{"compound": "In₂ScYN₄", "space_group": "P1, no. 1", "method": "DFT-PBE", "electron effective mass m* [m_0]": 0.12}
{"compound": "BiScSe₂Te", "system": "ultrathin sheet", "method": "DFT-PBE", "remark": "doubtful", "valence band maximum below the vacuum level [eV]": 4.92}
{"compound": "2H-CaGe₂", "system": "+1% biaxial strain in the (0001) plane", "method": "DFT-PBE", "volume [Å³/atom]": 24.5}
{"compound": "Ru₃Ta", "space_group": "R3̄m, no. 166", "method": "SCAN", "remark": "doubtful: it includes the strain energy of another functional's geometry", "heat of formation [eV atom⁻¹]": -0.20}
{"compound": "ZrTaCo6Al4", "space_group": "Pmm2", "method": "DFT (r2SCAN)", "electronic density of states near the Fermi level (within about 0.4 eV) [states/eV per atom]": 0.333, "spin polarization around the Fermi energy [%]": 49.40, "highest spin moment of any atom [μ_B]": 0.916}
{"compound": "ordered Sn₀.₈₇₅Si₀.₁₂₅", "space_group": "P3m1, no. 156", "system": "-0.75% biaxial strain in the (0001) plane", "method": "SCAN", "volume [Å³/atom]": 32.7}
{"compound": "SrO₂", "space_group": "I4/mmm, no. 139", "system": "on the lattice of SrN2", "method": "PET-OMAD-S (machine-learned potential)", "lowest zone-centre optic mode frequency (negative when imaginary) [cm-1]": -215.9}
{"compound": "CdSnPSb", "space_group": "R3m", "system": "at 2 GPa", "method": "DFT-PBEsol", "volume [Å³/atom]": 28.8}
{"compound": "MgGeSe₃", "system": "ultrathin sheet", "method": "DFT-PBEsol", "electronic density of states near the Fermi level (within about 0.2 eV) [states/eV per atom]": 0.416}
{"compound": "ilmenite-type MnGeO₃", "space_group": "R3̄, no. 148", "experimental value": "ordered moment 4.6 μB (for Mn, 4.2 K, time-of-flight neutron powder diffraction)", "method": "hybrid DFT (HSE06)", "theoretical smallest direct gap [eV]": 3.631, "highest spin moment of any atom [μ_B]": 4.566}
{"compound": "Fe2CoAl", "space_group": "P4/mmm", "method": "PW91", "net magnetic moment μ [μB per atom]": 1.37}
{"compound": "ZnPbSe₂", "space_group": "R3̄m, no. 166", "method": "MACE-MPA-0 (machine-learned potential)", "bulk modulus K [GPa]": 57}
{"compound": "ordered Sc₀.₅Ga₀.₅N", "space_group": "R3̄m, no. 166", "system": "on the lattice of ScInN2", "method": "hybrid DFT (HSE06)", "theoretical bandgap energy [eV]": 2.59}
{"compound": "Ru₃LaSi₂", "space_group": "P6/mmm, no. 191", "system": "at 4 GPa", "experimental value": "Ru3LaSi2 (P63/m) at ambient pressure: volume 16.55 Å³/atom (diffraction)", "method": "DFT (r2SCAN)", "remark": "doubtful: it relaxed to a cell whose proportions differ from the given one's by over 8%", "volume [Å³/atom]": 16.3}
{"compound": "ordered BeS₀.₈Se₀.₂", "space_group": "I4̄m2, no. 119", "method": "DFT-PBEsol", "theoretical density [g/cm^3]": 2.849, "average nearest-neighbor distance [Å]": 2.113, "unit cell dimension a [Å]": 3.466, "c-axis length [Å]": 24.48, "average distance from the Be site to its 4 nearest neighbors [Å]": 2.122}
{"compound": "rhombohedral Al₄C₃", "experimental value": "volume 11.42 Å³/atom (diffraction)", "method": "DFT (LDA)", "volume [Å³/atom]": 11.1}
{"compound": "ordered Mo₀.₅W₀.₅S₂", "space_group": "P6̄m2, no. 187", "system": "+2% biaxial strain in the (0001) plane", "experimental value": "unstrained Mo0.5W0.5S2 (alloy, P63/mmc): band gap 1.4 eV (photoluminescence at ambient conditions)", "method": "DFT (LDA)", "theoretical bandgap energy [eV]": 0.56}
{"compound": "NbZrHf₂O₈", "space_group": "Pmm2, no. 25", "system": "+1.6% biaxial strain in the (001) plane, other dimensions held", "method": "PET-OMat-S (machine-learned potential)", "elastic strain energy [meV per atom]": 9.830, "average in-plane normal stress (+ tensile, − compressive) [GPa]": 8.471}
{"compound": "NaKO", "space_group": "F4̄3m, no. 216", "method": "hybrid DFT (HSE06)", "theoretical smallest direct gap [eV]": 3.224}
{"compound": "LaCu2AlO4", "space_group": "C2/m", "system": "at 5 GPa", "method": "DFT-PBEsol", "theoretical bandgap energy [eV]": 1.45}
{"compound": "MoGe", "space_group": "P2₁3, no. 198", "method": "DFT-PBEsol", "electronic density of states near the Fermi level (within about 0.2 eV) [states/eV per atom]": 0.725}
{"compound": "CoFePb₂O₆", "space_group": "Fm3̄m, no. 225", "system": "at 8 GPa", "method": "DFT (LDA)", "net magnetic moment μ [μB per atom]": 0.40}
{"compound": "PtWTa₂Si₄", "space_group": "Pm, no. 6", "system": "+1.5% uniaxial strain along [010]", "method": "PET-OMAD-S (machine-learned potential)", "volume [Å³/atom]": 14.8}
{"compound": "AlScLa₂O₆", "space_group": "P4/mmm, no. 123", "method": "DFT-PBE", "remark": "doubtful", "hole effective mass (harmonic mean over directions) [m_0]": 1.181}